Q: What does r²SCAN give for Ra2CePaO6 (C2/m)?
A: The mean atomic volume is 18.2 A^3/atom.

Task: estimate the r²SCAN result for Cs3PtO3I (P63/m).
Answer: mean atomic volume 31.8 A^3/atom

Task: estimate the r²SCAN result for NaInF4 (P21/c).
Answer: mean atomic volume 14.4 A^3/atom

Q: What does HSEsol give for Ruddlesden-Popper cesium tetrachlorocadmate?
A: The mean atomic volume is 32.7 A^3/atom.
In the lab, it shows a volume of 33.36 Å³/atom (diffraction).